First-principles data

| formula | symmetry | system | functional | remark | result | experiment |
|---|---|---|---|---|---|---|
| LuCuCoP2 | I-4m2 | - | PET-OMat-S (machine-learned potential) | - | elastic constant C44 73.08 GPa; Poisson's ratio (Hill average) 0.309; longitudinal speed of sound in a polycrystal 5.143 km/s; transverse speed of sound in a polycrystal 2.704 km/s; elastic Debye temperature 374.1 K | - |
| CrB3 | R-3m | on the lattice of MoB3 | r2SCAN | - | mean distance to the nearest neighbour 1.869 Å; mean distance from the Cr site to its 12 nearest neighbours 2.332 Å | - |
| anosovite-type tritantalum pentanitride | - | +1.5% uniaxial strain along [001] | PET-OMat-S (machine-learned potential) | - | volume 13.1 Å³ per atom | unstrained Ta3N5 (Cmcm): volume = 12.73 Å³/atom (diffraction) |
| Co7Cu | Fm-3m | - | PBEsol | - | net moment 1.36 μB per atom | - |
| chalcopyrite AgAlSe2 | I-42d | +1% uniaxial strain along [001] | WC | - | volume 24.2 Å³ per atom | unstrained AgAlSe2 (I-42d): volume = 23.83 Å³/atom (diffraction) |
| Mo6C5 | C2/m | on the lattice of Nb6C5 | PBEsol | - | density of states within about 0.4 eV of the Fermi level 0.620 states/eV per atom; shear modulus (Hill average) 79.37 GPa; Young's modulus (Hill average) 201.3 GPa; Poisson's ratio (Hill average) 0.268; longitudinal speed of sound in a polycrystal 5.587 km/s; transverse speed of sound in a polycrystal 3.144 km/s | - |
| SrAg4Zn | P-6m2 | +3% biaxial strain in the (0001) plane, other dimensions held | LDA | - | density of states within about 0.2 eV of the Fermi level 0.441 states/eV per atom; energy relative to the unstrained cell 17.86 meV/atom; mean in-plane stress, positive in tension 4.578 GPa | - |
| BiSbS4 | P1 | P1 order with 60% unlike pairs | rev-vdW-DF2 | - | energy relative to the Cm order 0.684 meV/atom | - |
| AuLi2 | Pnma | - | PET-OMAD-S (machine-learned potential) | - | energy relative to the Immm structure 10.27 meV/atom | - |
| AuCuFe2O4 | P-6m2 | on the lattice of AgCuFe2O4 | LDA+U | doubtful: a control may not isolate what it is meant to, or may not be quite as described | net moment 1.24 μB per atom | - |
| Mg2C | Fm-3m | -2% uniaxial strain along [111] | PBEsol+D3(BJ) | - | volume 12.7 Å³ per atom | - |
| TaNbSe | P4mm | P4mm order with 27% unlike pairs | HSE03 | - | density of states within about 0.4 eV of the Fermi level 0.504 states/eV per atom | - |